DFT results

Calculations on tetragonal IrBa2O4 (I4/mmm) ((001) in-plane biaxial strain of +2%, no out-of-plane cell relaxation) with HSE06 hybrid DFT yield a density of states within about 0.2 eV of the Fermi energy of 0.435 states/eV per atom, a total energy per atom referenced to zero strain of 12.44 meV atom⁻¹ and an average in-plane stress (σ_xx + σ_yy)/2 (tensile > 0) of 6.035 GPa.

Calculations on cubic MnCrVGe (F-43m) (-3.6% uniaxial deformation along [110]) with DFT-LDA yield a magnetic moment of 0.00 Bohr magnetons per atom.

With GGA-PBEsol, we obtain for K4Ta3NbO12 (Im-3m) (-1% biaxial strain in the (111) plane) a total energy per atom referenced to zero strain of 2.947 meV atom⁻¹ and an average in-plane stress (σ_xx + σ_yy)/2 (tensile > 0) of -3.617 GPa.

With PET-MAD-S 1.6+D3(BJ) (machine-learned potential), we obtain for orthorhombic PN2F5 (Immm) a volume of 14.3 Å^3/atom.

Calculations on rhombohedral Ti3Te4 (R-3m) (keeping the Sn3Te4 lattice) with PBEsol+DMFT yield a largest local d moment surviving at long times in the paramagnet of 1.342 μB, a max. d-shell μ_inst of 2.001 μB and a quasiparticle mass enhancement factor m*/m_b of 1.931.

Calculations on tetragonal Cd5TiSc4 (P4/mmm) (-1% biaxial strain parallel to (110)) with PBEsol+DMFT yield a computed energy gap of 0.00 eV.

Calculations on monoclinic NiCr5S8 (P2/m) with OFR2 yield a density of states within about 0.4 eV of the Fermi energy of 0.381 states/eV per atom, a spin polarization around the Fermi energy of 22.00 % and a largest local spin magnetic moment μ_spin of 3.170 μB.

Calculations on HgIn4As4Te (R3m) with r2SCAN meta-GGA yield a crystal density of 6.058 g cm⁻³, an average nearest-neighbor distance ⟨d_NN⟩ of 2.656 Å, a length of lattice vector a of 4.366 Å, a length of lattice vector c of 54.16 Å and a mean distance between the tellurium site and the 4 closest atoms of 2.836 Å.

Calculations on PtFePdNi (P2/m) with HISS yield a computed energy gap of 0.00 eV.

Calculations on rhombohedral As2S2Se (R3m) with RPA@r²SCAN (remark: doubtful: it includes the strain energy of another functional's geometry) yield a formation energy per atom of -0.12 eV per atom.

Experiment gives C2H3N (P21/c) a highest zone-centre phonon of 3000 cm⁻¹ (81 K, infrared transmission). With HSE06+D3(BJ), we obtain for C2H3N (P21/c) (remark: without LO-TO splitting) a highest optical phonon frequency at Γ of 3157 cm^-1.

Calculations on Pd5Ag2Te (I4mm) (+2.4% uniaxial strain along [001], other dimensions held) with mBEEF yield a computed energy gap of 0.00 eV.

Calculations on orthorhombic Al2In3N4As (Imm2) with GGA-PBEsol yield a volume of 15.3 Å^3/atom.

With optB88-vdW, we obtain for NbMo (Pm-3m) (remark: without LO-TO splitting) a highest optical phonon frequency at Γ of 245 cm^-1.

Calculations on tetragonal Au3Pt2 (I4/mmm) with GGA-PBEsol yield a crystal density of 20.17 g cm⁻³, an average nearest-neighbor distance ⟨d_NN⟩ of 2.822 Å, a length of lattice vector a of 2.822 Å, a length of lattice vector c of 20.28 Å and a mean distance between the gold site and the 12 closest atoms of 2.844 Å.

With N12, we obtain for hexagonal Pd2RuLa3Mg3 (P-62m) a density of states within about 0.2 eV of the Fermi energy of 0.776 states/eV per atom.